Task: estimate the PET-OMat-S (machine-learned potential) result for monoclinic Sr$_3$CaPd$_4$Cu$_2$Ge$_6$ in Cm.
Answer: E$_f$ -0.60 eV atom⁻¹

Task: estimate the r²SCAN+rVV10 result for a neutral boron vacancy defect in cubic Co$_4$B$_6$O$_{13}$ in I$\bar{4}$3m (periodic cell with 46 atoms) (remark: not the ground state).
Answer: theoretical widest gap in the density of states around E$_F$ 0.616 eV and theoretical energy gap between occupied and unoccupied states 0.000 eV

Q: What does LDA give for a tellurium substitutional on antimony (next to 4 Ga) in tetragonal InGa$_4$As$_2$Sb$_3$ in I$\bar{4}$m2 (1 of 15 replaced) (remark: doubtful: it includes the strain energy of another functional's geometry)?
A: The substitutional energy is -0.08 eV.

Q: What does HISS give for the (10$\bar{1}$0) rhombohedral MgHf$_2$Pt$_4$Zn surface in R$\bar{3}$m (5.2 Å slab)?
A: The workfunction is 4.17 eV.

Task: estimate the PET-OMat-S (machine-learned potential) result for MoAl3Cu2 in Imm2.
Answer: G$_{Hill}$ 55.56 GPa, Hill-averaged Young's modulus 146.1 GPa, maximum phonon frequency at Γ (simulation cell) 363.2 1/cm, Hill-averaged Poisson ratio 0.315, longitudinal sound velocity v$_l$ (polycrystalline) 5.877 km s⁻¹ and transverse elastic wave velocity in the polycrystal 3.054 km s⁻¹

Q: What does r²SCAN give for the (010) orthorhombic Pd$_3$Sb$_2$ surface in Ibam (5.4 Å slab)?
A: The surface energy σ is 0.63 J m-2.

Task: estimate the HISS result for a 2D form of orthorhombic TiS$_3$ (titanium trisulfide) in Cmcm (number of layers: 2).
Answer: theoretical smallest direct gap 1.412 eV and hole effective mass (harmonic mean over directions) 0.431 m_0
When bulk TiS3 (P21/m) is measured, the band gap is 0.9 eV (77 K, photocurrent spectroscopy).

Q: What does PET-OMAD-S (machine-learned potential) give for Pb2Ge8SeS3Te6 in Cm?
A: The V/N is 25.0 Å³/atom.

Task: estimate the GGA-PBEsol result for tetragonal Ti$_4$Fe in I4/m.
Answer: bulk modulus B$_0$ 139 GPa

Task: estimate the r²SCAN result for cubic ZrIr$_7$ in Fm$\bar{3}$m.
Answer: lattice parameter a 7.793 Å

Q: What does r²SCAN give for orthorhombic Ag$_3$Cu$_7$ in Pmmm?
A: The near-Fermi-level density of states (DOS, window half-width ≈ 0.2 eV) is 0.291 states/eV per atom.

Q: What does LDA give for the (010) monoclinic YNiZn$_3$ surface in P2$_1$/m (6.0 Å slab)?
A: The near-Fermi-level density of states (DOS, window half-width ≈ 0.2 eV) is 0.565 states/eV per atom.